With vdW-DF-C09, we obtain for gallium vanadate (Cmmm, No. 65) a mean electron mass of 0.71 electron masses.
With MACE-MPA-0+D3(BJ) (machine-learned potential), we obtain for SnPtS$_{4}$ (C2/m, No. 12) (+1% (100) biaxial strain) an energy relative to the unstrained cell of 2.184 meV/atom and a mean in-plane stress, positive in tension of 1.702 GPa.
Experiment gives Sn (I41/amd) a volume of 27.06 Å³/atom (298 K, diffraction). Calculations on tin (Pm$\bar{3}$m, No. 221) with LDA+SOC yield a volume of 27.4 Å³ per atom.
With MACE-MPA-0 (machine-learned potential), we obtain for PdPt$_{3}$Ge$_{2}$Si$_{2}$ (Pm, No. 6) (+1.2% (001) biaxial strain) an energy relative to the unstrained cell of 2.676 meV/atom and a mean in-plane stress, positive in tension of 2.199 GPa.
Calculations on Zr$_{3}$Co$_{3}$GeSi$_{2}$ (P$\bar{6}$, No. 174) with SevenNet-l3i5 (machine-learned potential) yield a shear modulus (Hill average) of 58.16 GPa, a Young's modulus (Hill average) of 156.2 GPa, an elastic constant C11 of 219.8 GPa, an elastic constant C12 of 120.8 GPa, an elastic constant C13 of 143.2 GPa and an elastic constant C33 of 242.4 GPa.
With PBE, we obtain for LiBiCl$_{4}$ (C2/m, No. 12) a mean electron mass of 0.76 electron masses.
With optB88-vdW, we obtain for AlB$_{7}$N$_{8}$ (Pmm2, No. 25) (remark: doubtful) a mean electron mass of 0.84 electron masses.
With LDA, we obtain for PZT 50/50 (Pmm2, No. 25) (+0.5% (100) biaxial strain) a computed smallest direct gap of 2.190 eV.
Calculations on Cu$_{6}$SeS$_{5}$ (Cm, No. 8) with r2SCAN yield a volume of 17.2 Å³ per atom.
With HSE06@PBE, we obtain for ZrSi2O6 (C222) (-4.5% biaxial strain in the (100) plane) a computed smallest direct gap of 6.912 eV.
Calculations on cadmium metastannate (C2/m, No. 12) with r2SCAN yield a shortest distance from Sn to its first shell of neighbours of 1.986 Å and a longest distance from Sn to its first shell of neighbours of 2.248 Å.
Calculations on B4N3P (Cm) (+1.5% biaxial strain in the (001) plane) with PBEsol yield a lowest optical phonon at the zone centre (negative if imaginary) of 291.0 cm⁻¹, a mean electronic relative permittivity of 6.709 and a long-wavelength refractive index (mean over directions) of 2.590.